Computed values

SrZn2P2 (space group P-3m1), (11-20) surface, 6.1 Å film / PBEsol / E_vac − E_VBM 3.92 eV [observed: SrZn2P2 (P-3m1): ionisation energy 5 eV (powder, photoelectron yield spectroscopy)]
rhombohedral PdRuF6(10-10) slab (space group No. 148), 5.8 Å thick film / r²SCAN / E_vac − E_VBM 7.11 eV
baria, (10-10) film, ~8 Å thick, outermost Ba replaced by Ca / rev-vdW-DF2 / E_vac − E_VBM 3.87 eV
orthorhombic BeGeN2(100) slab (space group No. 33), 7.7 Å thick film / HISS / E_vac − E_VBM 6.59 eV
rhombohedral NaInSe2(11-20) slab (space group No. 166), 7.9 Å thick film / LAK / E_vac − E_VBM 5.75 eV
triclinic CdAlCl4 (space group No. 2), sheet, 1-layer / LDA / E_vac − E_VBM 6.62 eV
NaSO2Br (space group P21/m), (010) surface, 5.5 Å film / r²SCAN / E_vac − E_VBM 6.83 eV
tetragonal copper aluminum selenide(101) slab (space group No. 84), 4.2 Å thick film / r2SCAN+D3(BJ) / E_vac − E_VBM 5.37 eV
orthorhombic LaY4P5(100) slab (space group No. 71), 8.0 Å thick film / r²SCAN / E_vac − E_VBM 3.77 eV
orthorhombic palladium(IV) fluoride(100) slab (space group No. 43), 6.9 Å thick film / HSE06 / E_vac − E_VBM 10.34 eV
HgZn4STe4 (space group R3m), (11-20) surface, 6.4 Å film / HISS+SOC / E_vac − E_VBM 5.91 eV
ordered WS1.5Te0.5, sheet / r²SCAN (remark: doubtful) / E_vac − E_VBM 5.97 eV
orthorhombic BaCdS2(001) slab (space group No. 62), 20.7 Å thick film / r²SCAN / E_vac − E_VBM 6.05 eV
rhombohedral GeRhTe3 (space group No. 148), sheet, 3L / rMS-RPBEl / E_vac − E_VBM 4.73 eV
MnPdO4, chlorine dopant on an oxygen site (Cl_O) (next to 2 Mn and 1 Pd) in a sheet, substituted fraction x = 1/24 / HSE06 (remark: not the ground state; doubtful) / E_vac − E_VBM 7.29 eV
SnZnTe2, neutral vacant tellurium site (Va_Te) (next to 3 Zn) in a sheet, supercell size: 36 atoms / PBEsol (remark: doubtful) / E_vac − E_VBM 4.78 eV
NiCl2 (space group P63mc), sheet, 2 layers / HSE06 / E_vac − E_VBM 8.04 eV
KAuSe (space group Cmcm), (010) surface, 4.1 Å film / HSEsol / E_vac − E_VBM 4.33 eV
monoclinic Rb2Cd2OSe2(010) slab (space group No. 12), 6.4 Å thick film / r²SCAN / E_vac − E_VBM 4.65 eV
rhombohedral BiSbTe3 (space group No. 160), sheet, 1-layer / r2SCAN+D3(BJ) (remark: doubtful) / E_vac − E_VBM 5.30 eV
rhombohedral strontium nitride hydride(11-20) slab (space group No. 166), 13.2 Å thick film / PBEsol / E_vac − E_VBM 2.47 eV
monoclinic AuAlS2(110) slab (space group No. 13), 9.4 Å thick film / PBEsol / E_vac − E_VBM 5.78 eV
RbAuTe (space group P63/mmc), (11-20) surface, 4.7 Å film / HSE06 / E_vac − E_VBM 4.01 eV
monoclinic CsBeCl3(110) slab (space group No. 12), 7.0 Å thick film / PBEsol / E_vac − E_VBM 6.47 eV